First-principles data

Task: estimate the DFT (r2SCAN) result for IrRhMnTi in F-43m.
Answer: atomic volume 14.4 Å³/atom

Task: estimate the r2SCAN+rVV10 result for YKFr2I6 in Fm-3m.
Answer: atomic volume 49.1 Å³/atom

Task: estimate the r2SCAN+rVV10 result for C22H4F10N4O2 in P-1.
Answer: atomic volume 10.5 Å³/atom
In the lab, C22H4F10N4O2 (P-1) shows a volume of 11.19 Å³/atom (205 K, diffraction).

Q: What does DFT (r2SCAN) give for NpY4N5 in I4/m?
A: The atomic volume is 14.7 Å³/atom.

Q: What does DFT (r2SCAN) give for Co4ZrGe2 in P4_2/mnm?
A: The atomic volume is 13.4 Å³/atom.

Q: What does r2SCAN+rVV10 give for Ra2N2Br in C2/c?
A: The atomic volume is 26.5 Å³/atom.

Q: What does DFT (r2SCAN) give for Sc6NS5 in C2/m?
A: The atomic volume is 16.7 Å³/atom.

Task: estimate the r2SCAN+rVV10 result for UBa2LiTe5 in Cmc2_1.
Answer: atomic volume 35.3 Å³/atom

Q: What does DFT (r2SCAN) give for Sc2Nd2BaO7 in P4_2/mnm?
A: The atomic volume is 14.3 Å³/atom.

Q: What does DFT (r2SCAN) give for Sc6Te3Se2S in C2/m?
A: The atomic volume is 22.4 Å³/atom.

Q: What does DFT (r2SCAN) give for Ca3YAl8 in P3m1?
A: The atomic volume is 20.9 Å³/atom.

Q: What does DFT (r2SCAN) give for Hf3AlN2 in P6_3/mmc?
A: The atomic volume is 14.2 Å³/atom.

Task: estimate the r2SCAN+U result for RaLa2Cr2O7 in I4/mmm.
Answer: atomic volume 13.4 Å³/atom

Task: estimate the DFT (r2SCAN) result for Ni12YB6 in R-3m.
Answer: atomic volume 9.9 Å³/atom

Q: What does r2SCAN+rVV10 give for HfTl4S4 in P-1?
A: The atomic volume is 26.2 Å³/atom.
In the lab, HfTl4S4 (P-1) shows a volume of 26.25 Å³/atom (296 K, diffraction).

Task: estimate the DFT (r2SCAN) result for PtBaF6 in R-3.
Answer: atomic volume 14.2 Å³/atom